Simulation summary

| Compound | Symmetry | Case | Functional | Result | expt. |
|---|---|---|---|---|---|
| NiNdGe$_2$ | #63 | - | r²SCAN | density 7.80 g/cc; formation energy with respect to competing phases -34 meV atom⁻¹; electronic DOS g(E$_F$) 0.42 per eV per atom | - |
| AgZn2AlO4 | Pmn21 | (010) surface | r²SCAN | ionization energy 5.5 eV | - |
| olivine MgLiPO$_4$ | - | - | r²SCAN | volume per atom 10 Å³/atom | volume 10.05 Å³/atom (diffraction) |
| Ti$_2$Zr$_3$Ge$_3$ (0001) | #193 | - | r²SCAN | surface formation energy 1.9 J/m^2 | - |
| Sn$_8$Cd$_7$TaSb$_8$As$_8$ | #1 | - | r2SCAN+rVV10 | formation energy from the elements 0.0 eV atom⁻¹ | - |
| SnLa$_2$CaN | #123 | neutral N-site vacancy | r2SCAN+rVV10 | total magnetic moment difference (cell with one vacancy minus perfect cell) 0.00 μ_B | - |
| La$_4$Sb$_3$O$_4$ | #139 | - | r2SCAN+rVV10 | magnetic moment 0.0 μB/atom | - |
| double perovskite UMgBa$_2$O$_6$ | - | - | r2SCAN+rVV10 | compression modulus 121 GPa | - |
| D022 Al$_3$Hf (112) | - | - | r²SCAN | r2SCAN energy change on adsorption of H$_2$ without dissociation -0.56 eV | - |
| Mo$_2$LiO$_4$ | #74 | - | r2SCAN+U+rVV10 | magnetic moment 0.0 μB/atom | - |
| BeCdGe2P4 | I-4 | - | DD-RSH-CAM with spin-orbit coupling | calculated band gap E$_g$ 1.7 eV | - |
| Zn$_2$PtCa (011) | #62 | - | r²SCAN | electron work function 2.7 eV | - |
| eulytite (Bi$_4$Si$_3$O$_{12}$) | - | - | DD-RSH-CAM with spin-orbit coupling | calculated difference between the lowest direct and fundamental band gaps (E$_{dir}$ − E$_g$) in DD-RSH-CAM 0.07 eV | - |
| MgCu$_2$SiSeS$_3$ | #8 | - | r²SCAN | minimum swap energy ΔE$_{swap}$ over pairs of unlike atoms 0.38 eV | - |
| In$_{18}$Sc$_{36}$LiN$_{18}$ | #187 | without spin polarization | r²SCAN | density 5.26 g/cc; cohesive energy 5.08 eV atom⁻¹; electronic DOS g(E$_F$) 0.537 per eV per atom | - |
| Sc$_3$LaSe$_6$ | #11 | - | r2SCAN+rVV10 | density 5.18 g/cc; formation energy with respect to competing phases 30 meV atom⁻¹; cohesive energy 5.36 eV atom⁻¹ | - |